Calculated properties

r2SCAN predicts that In2GaAlAs4 (P3m1) (remark: without LO-TO splitting) has a highest zone-center phonon frequency of 357 cm⁻¹. r2SCAN gives RbCO3 (R-3c) (remark: without LO-TO splitting) a highest zone-center phonon frequency of 1441 cm⁻¹. rVV10 gives Hf4Si3GeS4 (I-42m) (remark: without LO-TO splitting) a highest zone-center phonon frequency of 366 cm⁻¹. r2SCAN predicts that IrMnO3 (R-3) (remark: not the ground state; without LO-TO splitting) has a highest zone-center phonon frequency of 582 cm⁻¹. r2SCAN gives Cu2YMg2 (I4/mmm) (at the lattice parameters of Mg2YPd2) (remark: without LO-TO splitting) a highest zone-center phonon frequency of 328 cm⁻¹. HSE06 predicts that L12 Ni3Mn (Pm-3m) (under biaxial strain of +1.6% in the (001) plane, other dimensions fixed) (remark: without LO-TO splitting) has a highest zone-center phonon frequency of 275 cm⁻¹. HISS gives Zn3Al (R-3m) (remark: doubtful: the k-mesh, or the interpolation on it, may be too coarse; without LO-TO splitting) a highest zone-center phonon frequency of 287 cm⁻¹. BEEF-vdW predicts that MgRbSbI6 (P312) (at 8 GPa) (remark: without LO-TO splitting) has a highest zone-center phonon frequency of 279 cm⁻¹. PBEsol gives Li2Ti (P6/mmm) (remark: without LO-TO splitting) a highest zone-center phonon frequency of 391 cm⁻¹. In experiments on unstrained CaWO4 (I41/a), the highest zone-centre phonon is 910 cm⁻¹ (spontaneous Raman). PBEsol gives CaWO4 (P2/c) (+1.6% biaxial strain in the (100) plane, other dimensions held) (remark: without LO-TO splitting) a highest zone-center phonon frequency of 881 cm⁻¹. r2SCAN predicts that Pd3Ca2As (R-3m) (remark: without LO-TO splitting) has a highest zone-center phonon frequency of 234 cm⁻¹. PBEsol predicts that AlGa2InAs4 (Amm2) (remark: without LO-TO splitting) has a highest zone-center phonon frequency of 348 cm⁻¹. r2SCAN gives SnGe3 (P-4m2) (remark: without LO-TO splitting) a highest zone-center phonon frequency of 261 cm⁻¹. HSE06 gives InAgAuCu (I-4m2) (at the lattice parameters of PdAuAgIn) (remark: without LO-TO splitting) a highest zone-center phonon frequency of 147 cm⁻¹. PET-OMAD-S+D3(BJ) (machine-learned potential) gives In2Ag2TeSe3 (C2) (remark: without LO-TO splitting) a highest zone-center phonon frequency of 212 cm⁻¹. HSE06 predicts that ordered Cd0.2Zn0.8Se (R3m) (under biaxial strain of -2.25% in the (0001) plane, other dimensions fixed) (remark: without LO-TO splitting) has a highest zone-center phonon frequency of 252 cm⁻¹.